We ran r²SCAN on the (001) surface of Al (space group Fm-3m) (22.1 Å film) and found that its vacuum work function is 4.4 eV. As measured, it has a work function of 4.41 eV (fcc, (001) face).
When the (001) facet of orthorhombic Hf3C2N (space group Immm, orthorhombic) (film 19.4 angstroms in thickness) is calculated with PBEsol, the vacuum work function is 3.8 eV.
When a sheet of ScSbSe2Te (space group R3m) (2 layers) is calculated with r²SCAN (remark: doubtful), the vacuum work function is 5.9 eV.
We ran PBE on the (10-10) facet of rhombohedral ScVC2 (space group R-3m, rhombohedral) (film 5.3 angstroms in thickness) and found that its vacuum work function is 3.6 eV.
We ran PBEsol on the (110) facet of orthorhombic FeCoB (space group Fmmm, orthorhombic) (film 5.3 angstroms in thickness) and found that its vacuum work function is 4.5 eV.
We ran WC on the (11-20) surface of NbS (space group P-6m2) (9.8 Å film) and found that its vacuum work function is 4.2 eV.
We ran PBEsol on the (11-20) facet of trigonal NbSi2C3 (space group P3m1, trigonal) (film 7.9 angstroms in thickness) and found that its vacuum work function is 4.2 eV.
We ran PBE on a film, in (101) orientation, of copper(II) oxide (about 10 Å thick, with selenium in place of the outermost oxygen) and found that its vacuum work function is 5.0 eV.
When the (110) surface of Ti2CN (space group P4/mmm) (12.9 Å film) is calculated with rev-vdW-DF2, the vacuum work function is 3.8 eV.
When a film, in (10-10) orientation, of palladium ditelluride (≈11-Å-thick layer) is calculated with r²SCAN, the vacuum work function is 4.9 eV.
When the V(Ga)× defect in a sheet of gallium(II) selenide (supercell size: 36 atoms) is calculated with HSE06 (remark: doubtful), the vacuum work function is 5.9 eV.
We ran PBEsol on the (110) surface of HfTiGe2Si2 (space group F222) (4.3 Å film) and found that its vacuum work function is 4.2 eV.
We ran PBE on the (100) surface of Fe4Ni (space group C2/m) (5.7 Å film) and found that its vacuum work function is 3.7 eV.
When a sheet of C (space group R-3m) (3 layers) is calculated with LAK (remark: doubtful), the vacuum work function is 4.3 eV. In the lab, C (graphene, P63/mmc) shows a work function of 4.6 eV (monolayer).
When a 2D slab of orthorhombic CoSBr (space group Pmmn, orthorhombic) (2-layer) is calculated with vdW-DF-cx, the vacuum work function is 5.8 eV.
We ran PBEsol on the (111) surface of Ni (space group Fm-3m) (16.0 Å film) and found that its vacuum work function is 5.2 eV. In the lab, it shows a work function of 5.35 eV (fcc, (111) face).